[DFT-PBEsol] LiOH (R3m), -4.5% uniaxial strain along [0001] (remark: without LO-TO splitting): highest phonon wavenumber at q = 0 (without LO–TO splitting) = 3558 cm^-1; vs observed: unstrained LiOH (P4/nmm): highest zone-centre phonon 3678 cm⁻¹ (powder, infrared absorption)
[DFT-PBEsol] HgZn7Te8 (Pm, No. 6), -1.5% isotropic strain within the (010) plane: m_e* = 0.07 m0
[DFT-PBE] NaLaSn2O6 (Fm-3m, No. 225), at p = 12 GPa: enthalpy difference with respect to the P4/mmm structure = 69.14 meV atom⁻¹
[DFT-PBEsol] SiSnGe2O8 (P2/m, No. 10): hole eff. mass (directional harmonic avg.) = 1.401 m0